DFT (r2SCAN) run on Y3Rh2Ag (#123), +0.75% (001) biaxial strain finished: minimum optical phonon frequency ω_min at the Γ point (imaginary modes negative) = 55.19 1/cm
hybrid DFT (HSE06) run on Hf2SiO (P63/mmc), +0.5% biaxial strain in the (0001) plane finished: minimum optical phonon frequency ω_min at the Γ point (imaginary modes negative) = 59.30 1/cm
DFT (r2SCAN) run on CoPtCu10 (C2/m), at 3 GPa finished: minimum optical phonon frequency ω_min at the Γ point (imaginary modes negative) = 99.13 1/cm
DFT-PBEsol run on Mg3BeSe2Te2 (#160) finished: minimum optical phonon frequency ω_min at the Γ point (imaginary modes negative) = 33.60 1/cm
MACE-MPA-0 (machine-learned potential) run on BaSr2MgTe4 (#10) finished: minimum optical phonon frequency ω_min at the Γ point (imaginary modes negative) = 34.50 1/cm
DFT-PBEsol run on BaMg2In2 (#139) finished: minimum optical phonon frequency ω_min at the Γ point (imaginary modes negative) = 65.78 1/cm
DFT (r2SCAN) run on AlBNP (#25), -2% (010) biaxial strain finished: minimum optical phonon frequency ω_min at the Γ point (imaginary modes negative) = 278.6 1/cm
r2SCAN+rVV10 run on Sn3MgO4 (#38), +1.5% [010]/[100] shear strain finished: minimum optical phonon frequency ω_min at the Γ point (imaginary modes negative) = 84.70 1/cm
DFT-PBEsol run on Cs3KRb2Au3Cl3 (#8) finished: minimum optical phonon frequency ω_min at the Γ point (imaginary modes negative) = 28.00 1/cm, average ε∞ = 3.190, orientationally averaged refractive index in the long-wavelength limit = 1.786
DFT (r2SCAN) run on Ga2AlSb3 (#157) finished: minimum optical phonon frequency ω_min at the Γ point (imaginary modes negative) = 45.18 1/cm, lattice thermal conductivity (κxx + κyy + κzz)/3 at 300 K = 35.02 W/mK, in-plane (⊥ c) lattice thermal conductivity at 300 K = 34.80 W/mK
hybrid DFT (HSE06) run on InHCl (#139), under an applied pressure of 6 GPa finished: minimum optical phonon frequency ω_min at the Γ point (imaginary modes negative) = 38.21 1/cm
DFT-PBEsol run on Ta4BN (#119) finished: minimum optical phonon frequency ω_min at the Γ point (imaginary modes negative) = 123.4 1/cm, phonon resistivity ρph perpendicular to c at T = 300 K = 78.80 micro-ohm cm, phonon-induced electrical resistivity in the c direction at 300 K = 202.3 micro-ohm cm, electron-phonon mass enhancement parameter λ = 0.943, mean free path le of conduction electrons at 300 K = 1.600 nm
DFT (LDA) run on CaSn2 (#164), uniaxially strained by +4.5% along [11-20] finished: minimum optical phonon frequency ω_min at the Γ point (imaginary modes negative) = 137.2 1/cm
r2SCAN+D4 run on KCuCl2 (#122), +0.75% (001) biaxial strain finished: minimum optical phonon frequency ω_min at the Γ point (imaginary modes negative) = 50.70 1/cm, average ε∞ = 3.167, orientationally averaged refractive index in the long-wavelength limit = 1.780
PET-OMat-S (machine-learned potential) run on Sc2ZrIn (Pmmm) finished: minimum optical phonon frequency ω_min at the Γ point (imaginary modes negative) = 92.39 1/cm
DFT-PBEsol run on YTa2Ni2 (#139) finished: minimum optical phonon frequency ω_min at the Γ point (imaginary modes negative) = 41.78 1/cm
HSE12 run on Ti2Sn (P63/mmc), at 12 GPa finished: minimum optical phonon frequency ω_min at the Γ point (imaginary modes negative) = 92.53 1/cm
DFT-PBEsol run on YAlO3 (Pnma), at 6 GPa finished: minimum optical phonon frequency ω_min at the Γ point (imaginary modes negative) = 134.3 1/cm, average ε∞ = 4.158, orientationally averaged refractive index in the long-wavelength limit = 2.039; vs measured: YAlO3 (Pnma) at ambient pressure: refractive index 1.95 (single crystal, at 370 nm, Ce-activated); YAlO3 (orthorhombic distorted perovskite (Pbnm), Pnma) at ambient pressure: electronic permittivity 3.7 (single crystal, along c, 300 K, spectroscopic ellipsometry)
MACE-MPA-0 (machine-learned potential) run on LaSc3S4 (#221), (001)-plane biaxial strain: +1.5%, cell clamped out of plane finished: minimum optical phonon frequency ω_min at the Γ point (imaginary modes negative) = 36.52 1/cm
DFT-PBEsol run on ZrNbMo (#74) finished: minimum optical phonon frequency ω_min at the Γ point (imaginary modes negative) = 141.4 1/cm, electron-phonon mass enhancement parameter λ = 0.391, mean free path le of conduction electrons at 300 K = 5.457 nm
SevenNet-0 (machine-learned potential) run on MgCu4P2 (#136), -1.6% (001) biaxial strain finished: minimum optical phonon frequency ω_min at the Γ point (imaginary modes negative) = 69.99 1/cm
DFT (r2SCAN) run on Cd4ZnSeTe4 (#119), -2.25% (001) biaxial strain finished: minimum optical phonon frequency ω_min at the Γ point (imaginary modes negative) = 28.13 1/cm
HSE06+D3(BJ) run on Hf2ZrS2Se4 (C2/m), -1% biaxial strain in the (001) plane finished: minimum optical phonon frequency ω_min at the Γ point (imaginary modes negative) = 59.91 1/cm
hybrid DFT (HSE06) run on TaW5 (#65) finished: minimum optical phonon frequency ω_min at the Γ point (imaginary modes negative) = 156.7 1/cm
DFT (r2SCAN) run on InAl4P5 (#160), under an applied pressure of 1.5 GPa finished: minimum optical phonon frequency ω_min at the Γ point (imaginary modes negative) = 54.04 1/cm
optPBE-vdW run on Cd2OS (#156), under an applied pressure of 2 GPa finished: minimum optical phonon frequency ω_min at the Γ point (imaginary modes negative) = 37.88 1/cm
DFT (r2SCAN) run on In4AlPAs4 (#160), uniaxially strained by -1% along [11-20] finished: minimum optical phonon frequency ω_min at the Γ point (imaginary modes negative) = 34.70 1/cm
DFT-PBEsol run on stannite Cu2MnSnS4 (#121) finished: minimum optical phonon frequency ω_min at the Γ point (imaginary modes negative) = 71.54 1/cm
PET-OMat-S (machine-learned potential) run on TaN (#189), -1.6% (0001) biaxial strain finished: minimum optical phonon frequency ω_min at the Γ point (imaginary modes negative) = 159.1 1/cm
hybrid DFT (HSE06) run on Co2AlSi2 (P-3m1) finished: minimum optical phonon frequency ω_min at the Γ point (imaginary modes negative) = 233.4 1/cm
hybrid DFT (HSE06) run on Pd2PtAl3 (#123) finished: minimum optical phonon frequency ω_min at the Γ point (imaginary modes negative) = 68.72 1/cm
hybrid DFT (HSE06) run on Ag2CoSn (#194), in the Mg2CoSn lattice (remark: doubtful: the run may have ended in a false, metastable or unconverged electronic or spin state) finished: minimum optical phonon frequency ω_min at the Γ point (imaginary modes negative) = -211.6 1/cm